| crystal | symmetry | case | observed | method | remark | result |
|---|---|---|---|---|---|---|
| chromic bromide | - | 2D sheet | - | SevenNet-0 (machine-learned potential) | - | E_form -0.97 eV/atom |
| HfCoSi | F-43m | - | - | DFT (PBEsol) | - | net magnetization 0.11 μB per atom |
| ordered Zn0.25Cd0.75O | Pm-3m, no. 221 | - | - | WC | - | density of states within about 0.4 eV of the Fermi energy 0.051 states/eV per atom |
| PtSe4Zr | P2/m, no. 10 | - | - | rev-vdW-DF2 | - | average volume per atom 23.5 Å^3/atom |
| CoRu | R-3m, no. 166 | - | - | DFT (r2SCAN) | not the ground state | calculated E_gap 0.00 eV |
| GaIn5Sb6 | Pm, no. 6 | - | - | PET-OMat-S (machine-learned potential) | - | average volume per atom 35.4 Å^3/atom |
| Ge2BiAsTe5 | P3m1 | P3m1 order with 30% unlike pairs | - | rev-vdW-DF2 | - | theoretical density 6.691 g/cm^3; average distance from each atom to its closest neighbor 2.937 angstrom; lattice parameter a 4.234 angstrom; c-axis length 34.12 angstrom |
| In4N5Y | I4/m, no. 87 | fixed YSc4N5 cell | - | r²SCAN+rVV10 | - | calculated min. direct gap 1.677 eV |
| Li2PdGa | F-43m | - | - | DFT (PBE) | - | density of states within about 0.2 eV of the Fermi energy 0.360 states/eV per atom; Fermi-surface average of v_F 8.636 10⁵ m/s |
| tantalum disulphide | - | 2D sheet | - | DFT (PBE) | - | density of states within about 0.2 eV of the Fermi energy 0.734 states/eV per atom |
| ordered In0.5Ga0.5Se0.5Te0.5 | Fmmm, no. 69 | (001) plane strained biaxially by +2.25% | - | RPBE | - | energy relative to the unstrained structure 3.646 meV/atom; average in-plane stress (σ_xx + σ_yy)/2 (tensile > 0) 0.842 GPa |
| In2AsSb | R3m | - | - | SevenNet-l3i5 (machine-learned potential) | - | average volume per atom 33.1 Å^3/atom |
| AlBGa2N4 | P3m1, no. 156 | - | - | DFT (LDA) | - | calculated min. direct gap 2.954 eV |
| ordered GaTe0.5Se0.5 | R3m, no. 160 | - | - | PET-OMat-S+D3(BJ) (machine-learned potential) | - | K_0 29 GPa |
| ZrIr4Zn | F-43m | at 6 GPa | - | DFT (LDA) | - | average volume per atom 15.5 Å^3/atom |
| AlIn2N3 | P3m1, no. 156 | (10-10) plane strained biaxially by +2% | - | DFT (PBEsol) | - | calculated E_gap 0.00 eV |
| PtCoSi | P3m1 | - | - | DFT (PBE) | - | theoretical density 11.68 g/cm^3; average distance from each atom to its closest neighbor 2.337 angstrom; lattice parameter a 3.921 angstrom; c-axis length 6.026 angstrom; first-shell ⟨d⟩ at the Co site 2.579 angstrom |
| HfPtSi | F-43m, no. 216 | fixed TiPtSi cell | - | GW (G0W0 from PBE) | - | calculated E_gap 1.88 eV |
| AgInSn | P3m1, no. 156 | - | - | PET-OMat-S (machine-learned potential) | - | VRH shear modulus G 14.44 GPa; Young's modulus E in the Hill approximation 39.07 GPa; single-crystal elastic constant C11 65.49 GPa; single-crystal elastic constant C12 41.86 GPa; single-crystal elastic constant C13 24.74 GPa; single-crystal elastic constant C33 86.00 GPa |
| Al2O6PbZr | Imm2, no. 44 | (010) plane strained biaxially by -1.5% | - | DFT (PBEsol) | - | longest center-to-vertex distance in the Pb coordination polyhedron 2.511 angstrom; strain along the (010) plane normal 1.558 % |
| scandium sesquioxide | R3m, no. 160 | - | Sc2O3 (Ia-3): highest zone-centre phonon = 669 cm⁻¹ (powder, Raman) | DFT (PBEsol) | without LO-TO splitting | highest phonon wavenumber at q = 0 (without LO–TO splitting) 620 1/cm |
| N3NbTiV | P3m1, no. 156 | - | - | DFT (PBE) | - | average volume per atom 9.7 Å^3/atom |
| ordered Ba0.5Sr0.5ZrO3 | Pmm2, no. 25 | +2.4% strain along [001], no Poisson relaxation | - | rigid-ion Morse (force field) | doubtful | energy relative to the unstrained structure 9.132 meV/atom; uniaxial tensile stress (negative in compression) 7.940 GPa |
| KMgSb | P4/nmm, no. 129 | - | - | DFT (LDA) | - | electron effective mass 0.27 mₑ |